First-principles data

PdGe (palladium monogermanide) (P4/nmm) | PBEsol | total magnetic moment per atom: 0.00 μB/atom
Co₆O₁₂H₅ (P-1) | r²SCAN+U | total magnetic moment per atom: 0.00 μB/atom
NiScTe2 (Pmna) | r2SCAN | density ρ: 5.78 g/cm³ | E_hull (compound itself excluded from the hull): 97 meV atom⁻¹ | cohesive energy: 4.16 eV/atom | N(EF): 0.34 per eV per atom
perovskite-type YRh3B (Pm-3m) | PBEsol | density ρ: 9.49 g/cm³ | E_hull (compound itself excluded from the hull): -46 meV atom⁻¹ | N(EF): 0.75 per eV per atom
La3Bi2Se (P-3m1), (10-13) surface | r²SCAN+rVV10 | E_vac − EF: 3.10 eV
BaMg16Zn15Te32 (I-42m) | HSEsol | total magnetic moment per atom: 0.00 μB/atom
Sc₅Te₇ (P2₁/m) | r²SCAN+rVV10 | total magnetic moment per atom: 0.00 μB/atom
TlTaF₆ (R-3) | r²SCANh | E_form: -3.24 eV/atom
BiSeCl (Pnma) | r2SCAN | density ρ: 6.07 g/cm³ | E_hull (compound itself excluded from the hull): -25 meV atom⁻¹ | cohesive energy: 2.81 eV/atom
Ni₆IrAl₆Si₂ (R3m) | r2SCAN | volume per atom: 12.4 A^3/atom
YCoSn₂ (P2₁/m) | r2SCAN | volume per atom: 22.1 A^3/atom
Y₇H₂O₇F₅ (P-1) | an estimate of Ce³⁺'s light (r²SCAN+U ΔSCF and a learned potential's force constants) | estimated Ce³⁺ Stokes shift: 0.32 eV | est. emission FWHM per band (Ce³⁺ doublet, 300 K): 288 meV
BaInAsTe (P21/c) | r²SCAN+rVV10 | volume per atom: 33.5 A^3/atom
hcp iron (P6₃/mmc), (11-20) facet | r2SCAN (remark: perhaps lowered by a distortion) | E_surf: 1.61 J m⁻²; vs observed: Fe (Im-3m): mean surface energy 2.1 J/m² (generally measured just below the melting point)
delafossite AgScO₂ | HSE06 with spin-orbit coupling where it matters, over all directions | effective mass of electrons: 0.62 mₑ
Hf₄Ti₂TlPbB₁₀ (P3m1) | r2SCAN | incompressibility: 163 GPa